Computed values

| Compound | Symmetry | System | Method | Remark | Volume [Å³ per atom] | observed |
|---|---|---|---|---|---|---|
| TaMn | Pm3̄m | - | SCAN+rVV10 | - | 13.8 | - |
| LuAuO₂ | P6₃/mmc | - | r²SCAN+D3(BJ) | - | 15.5 | - |
| TlPS3 | Immm | - | SevenNet-0 (machine-learned potential) | doubtful: it relaxed to a cell whose proportions differ from the given one's by over 8% | 28.5 | volume 24.65 Å³/atom (diffraction) |
| Hf2Si | I4/mcm | -2% uniaxial strain along [110] | PET-MAD-S 1.6 (machine-learned potential) | - | 18.4 | - |
| Ta₃In | P4/mmm | - | DFT (r2SCAN) | - | 18.7 | - |
| SnGe₂Se₆ | C2/c | - | DFT (PBEsol) | - | 27.6 | - |
| hexagonal Li3P | P63/mmc | - | DFT (PBEsol) | doubtful | 14.3 | volume 14.63 Å³/atom (167 K, diffraction) |
| Ge₄S₂SeTe | P4mm | - | DFT (LDA) | - | 21.4 | - |
| RbYRuH₆ | F4̄3m | - | PBE0 | - | 11.5 | - |
| GeSi₄ | I4̄m2 | pressurized to 0.5 GPa | SCAN | - | 20.4 | - |
| Al₂GaP₃ | P3m1 | - | DFT (PBEsol) | - | 20.3 | - |
| tetragonal perovskite SrHfO₃ | - | +1.5% (100) biaxial strain | DFT (PBEsol) | - | 13.8 | - |
| B₄P₂AsSb | Amm2 | pressurized to 7.5 GPa | DFT (PBEsol) | - | 12.9 | - |
| CdHgZn₂S₄ | I4̄2m | - | WC | - | 22.0 | - |
| KNaS | P4/nmm | - | hybrid DFT (HSE06) | - | 28.2 | - |
| PtS | P4₂/mmc | ε_[100] = -1.5%, uniaxial | CHGNet 0.3.0 (machine-learned potential) | - | 19.1 | unstrained PtS (P42/mmc): volume 18.36 Å³/atom (diffraction) |
| ScAgS₂ | R3̄m | - | DFT (r2SCAN) | - | 23.0 | - |
| Ga₄P₃As | P3m1 | -0.5% (112̄0) biaxial strain | PBEsol+D3(BJ) | - | 20.5 | - |
| LuAgF4 | P4/mmm | - | DFT (r2SCAN) | - | 13.8 | - |
| LiScTe₂ | R3̄m | - | DFT (r2SCAN) | - | 26.2 | - |
| LuO₃ | Cmcm | -2% (001) biaxial strain | DFT (PBEsol) | - | 10.8 | - |
| Zr₈Sn₃Ge | P422 | - | r²SCAN+rVV10 | - | 22.0 | - |
| CsO3Cl | R3m | - | DFT (PBEsol) | - | 19.3 | volume 19.67 Å³/atom (298 K, diffraction) |
| LiMg₂Hf₃Ir₆ | Immm | - | DFT (r2SCAN) | - | 15.7 | - |